DFT results

1. scandia (R3̄c, No. 167): PBEsol calculated minimum direct energy gap 4.306 eV; vs expt.: Sc2O3 (Ia-3): band gap 5.9 eV (single crystal)
2. orthorhombic magnesium silicon nitride (Pna2₁, No. 33), (010) slab, 13.0 Å film: PBE calculated minimum direct energy gap 3.173 eV; vs expt.: MgSiN2 (Pna21): smallest direct gap 6.35 eV (film, optical transmittance)
3. Al1 Ga1 Sb2 (P4̄m2, No. 115): PBE+D3 calculated minimum direct energy gap 0.700 eV
4. Cd1 Hg3 Mg1 S5 (Imm2, No. 44): PBEsol calculated minimum direct energy gap 0.342 eV